- SnPt2S3Se3 [P3m1]: rev-vdW-DF2 volume per atom 21 Å³ per atom
- HfTi3CN2 [P1], -0.8% uniaxial strain along [100]: HSE06 volume per atom 11 Å³ per atom
- Al4CuIr3 [P2/m, monoclinic]: PBEsol volume per atom 14 Å³ per atom
- C3Si [Pmma, orthorhombic], +3% biaxial strain in the (001) plane: rSCAN volume per atom 8 Å³ per atom
- Te2PtS6 [C2/m, monoclinic], +0.75% uniaxial strain along [010]: HSE06+D3 volume per atom 24 Å³ per atom
- MoW4Nb3 [P4/mmm, tetragonal]: PBEsol volume per atom 16 Å³ per atom
- C16H10HgN4O2 [P-1, triclinic], at 1 GPa: PET-OMat-S+D3(BJ) (machine-learned potential) volume per atom 10 Å³ per atom [experiment: C16H10HgN4O2 (P-1) at ambient pressure: volume 10.44 Å³/atom (85 K, diffraction)]
- BiSn2LaO6 [R-3, rhombohedral]: PET-OMat-S (machine-learned potential) volume per atom 18 Å³ per atom